Simulation summary

DFT-LDA predicts that a sheet of Cr<sub>4</sub>S<sub>3</sub>OBr<sub>4</sub> has a maximum atom-resolved spin moment of 3.195 μB.
rev-vdW-DF2 gives CdZnTe<sub>2</sub> in P3m1, #156 (-3% uniaxial strain along [11-20], other dimensions held) a computed smallest valence-to-conduction band gap at the same k-point of 0.435 eV.
LDA+U predicts that ferric oxychloride in P2/c, #13 (-1.5% uniaxial strain along [100]) has a maximum atom-resolved spin moment of 4.009 μB.
GGA-PBEsol predicts that Rb<sub>2</sub>Cu<sub>2</sub>Cl<sub>3</sub>Br<sub>3</sub> in Cm, #8 (+1% uniaxial strain along [100]) has a DOS within ~0.2 eV of E<sub>F</sub> of 0.667 states/eV per atom.
GGA-PBEsol predicts that HgZnTe2 in P3m1 (remark: without LO-TO splitting) has a highest Γ-point phonon frequency of 172 cm^-1.
HSE03 predicts that hafnium orthosilicate in Cmmm, #65 has a computed smallest valence-to-conduction band gap at the same k-point of 3.266 eV.
WC predicts that RbPb<sub>2</sub>PBr<sub>2</sub> in P-6m2, #187 (-2% biaxial strain in the (0001) plane) has a computed band gap E<sub>g</sub> of 0.31 eV.
In experiments on unstrained SiO2 (P3221), the volume is 12.56 Å³/atom (298 K, diffraction). PET-MAD-S 1.6 (machine-learned potential) gives silicon dioxide in Pna2<sub>1</sub>, #33 (-2.25% uniaxial strain along [001]) a volume per atom of 14.5 Å3/atom.
Experiment gives ZrS2 (P-3m1) a band gap of 1.68 eV (n-type). B3LYP gives zirconium(IV) sulfide in P-3m1, #164 (-1.5% biaxial strain in the (0001) plane, other dimensions held) a computed band gap E<sub>g</sub> of 1.65 eV.
GGA-PBE predicts that PbSb2O6-type strontium metaantimonate in P-31m, #162 has an ε(0) of 9.5.
GGA-PBE gives a sheet of indium oxychloride (remark: without LO-TO splitting) a highest Γ-point phonon frequency of 588 cm^-1.
PET-OMat-S (machine-learned potential) predicts that Pt3Cd3SnSb in Pm (+1% biaxial strain in the (100) plane) has a volume per atom of 21.3 Å3/atom.
PET-OMat-S (machine-learned potential) predicts that Zr3C2 in P63/mmc (at 2 GPa) has a volume per atom of 15.8 Å3/atom.
rev-vdW-DF2 gives Ge<sub>2</sub>TeSe in Pmc2<sub>1</sub>, #26 a unit cell dimension a of 4.062 Å, a unit cell dimension b of 4.458 Å, a lattice parameter c of 11.43 Å, a volumetric mass density of 5.644 g cm⁻³ and a mean nearest-neighbour (NN) spacing of 2.638 Å.
r²SCAN gives InAl<sub>3</sub>O<sub>6</sub> in R3, #146 an enthalpy of formation of -2.88 eV per atom.
revPBE gives CoNi<sub>2</sub>Si<sub>6</sub> in Cmmm, #65 (remark: doubtful: it includes the strain energy of another functional's geometry) a total energy with respect to the I4/mmm-ordered phase of -2.286 meV atom⁻¹.